How well do first-principles methods describe Tl2S (P-3m1)?

Lattice constant a
- experiment: 4.05 Å (diffraction)
- calculated, DFT-r2SCAN: 4.18 Å

Volume
- experiment: 28.71 Å³/atom (diffraction)
- calculated, r²SCAN-L: 32.92 Å³/atom
- calculated, r²SCAN+rVV10: 30 Å³/atom
- calculated, r²SCAN+SOC: 31.2 Å³/atom
- calculated, SCAN+rVV10: 29.97 Å³/atom
- calculated, PET-MAD-S 1.6 (machine-learned potential): 31.02 Å³/atom
- calculated, DFT-r2SCAN: 31.86 Å³/atom
- calculated, HSE06+D3: 28.95 Å³/atom
- calculated, rMS-RPBEl: 35.31 Å³/atom
- calculated, PET-OMat-S (machine-learned potential): 33.6 Å³/atom
- calculated, DFT-HSE06: 33.41 Å³/atom
- calculated, PET-OMAD-S (machine-learned potential): 29.28 Å³/atom
- calculated, vdW-DF-cx: 29.58 Å³/atom

Lattice constant c
- experiment: 6.063 Å (diffraction)
- calculated, DFT-r2SCAN: 6.307 Å